Computed values

At the GGA-PBEsol level, beta-NiMn shows a magnetic moment of 0.00 μB per atom.
According to GGA-PBE, tetragonal Pb2NbRuO6 (space group No. 123) (-0.75% biaxial strain in the (001) plane) has a magnetic moment of 0.11 μB per atom.
According to GGA-PBEsol, monoclinic Pb2RuSnO6 (space group No. 12) has a magnetic moment of 0.20 μB per atom.
According to GGA-PBEsol, hexagonal CaMnN2 (space group No. 194) (spins alternating (10-10) planes) has a magnetic moment of 0.00 μB per atom.
According to GGA-PBE, tetragonal SrBaRu2O6 (space group No. 123) (remark: doubtful) has a magnetic moment of 0.36 μB per atom.
According to MS2, tetragonal CePdGa6 (space group No. 123) has a magnetic moment of 0.09 μB per atom. Measurements on CePdGa6 (P4/mmm) find a saturation moment per atom of 0.1375 μB (layered tetragonal, single crystal, in a saturating field, 2 K, SQUID magnetization).
At the r²SCAN level, tetragonal Ba2FeReO6 (space group No. 139) shows a magnetic moment of 0.30 μB per atom. Measurements on Ba2FeReO6 (I4/mmm) find a saturation moment per atom of 0.3 μB (high-field magnetization).
At the HSE level, monoclinic VSn2NbS8 (space group No. 10) shows a magnetic moment of 0.17 μB per atom.
According to PBEsol0, tetragonal BaMnSb2 (space group No. 119) (at 8 GPa) has a magnetic moment of 0.00 μB per atom.
At the GGA-PBE level, orthorhombic Cr3SiO8 (space group No. 47) shows a magnetic moment of 0.50 μB per atom.
According to GGA-PBEsol, tetragonal Ba2FeNbO6 (space group No. 123) (+2.4% biaxial strain in the (001) plane, other dimensions held) has a magnetic moment of 0.42 μB per atom.
At the GGA-PBEsol level, spinel AlV2O4 (space group No. 227) (started as Fd-3m) shows a magnetic moment of 0.15 μB per atom.
According to GGA-PBEsol, rutile VO2 (space group P42/mnm) (+2.4% uniaxial strain along [001]) has a magnetic moment of 0.33 μB per atom.
At the r²SCAN level, triclinic K2Co3Ge5O14 (space group No. 2) shows a magnetic moment of 0.38 μB per atom.
At the GGA-PBE level, orthorhombic TaMoIrCo5 (space group No. 38) shows a magnetic moment of 0.22 μB per atom.
According to PBE+U, trigonal CuCoMnF6 (space group No. 163) has a magnetic moment of 0.11 μB per atom.
At the GGA-PBEsol level, monoclinic Li2GaVO4 (space group No. 12) (on the lattice of Li2GaAlO4) shows a magnetic moment of 0.25 μB per atom.
At the DFT-LDA level, CoAuRuAl (space group Pmmm) (at 9 GPa) shows a magnetic moment of 0.46 μB per atom.
According to r²SCAN, a two-dimensional crystal of V3Se4S2 has a magnetic moment of 0.27 μB per atom.
At the optB88-vdW level, cubic Sr2MnFeO6 (space group No. 225) shows a magnetic moment of 0.66 μB per atom.
According to GGA-PBE, MnCo3 (space group Pm-3m) (on the lattice of TiCo3) has a magnetic moment of 1.73 μB per atom. In the lab, unstrained Co0.75Mn0.25 (alloy, Fm-3m) shows a saturation moment per atom of 0.5 μB (magnetisation).
According to r²SCAN+rVV10, trigonal VSnTe4 (space group No. 156) has a magnetic moment of 0.27 μB per atom.
According to revPBE, MnCoF4 (space group Cmm2) has a magnetic moment of 0.00 μB per atom.
At the GGA-PBE level, orthorhombic Li2MnSiO4 (space group No. 42) shows a magnetic moment of 0.00 μB per atom.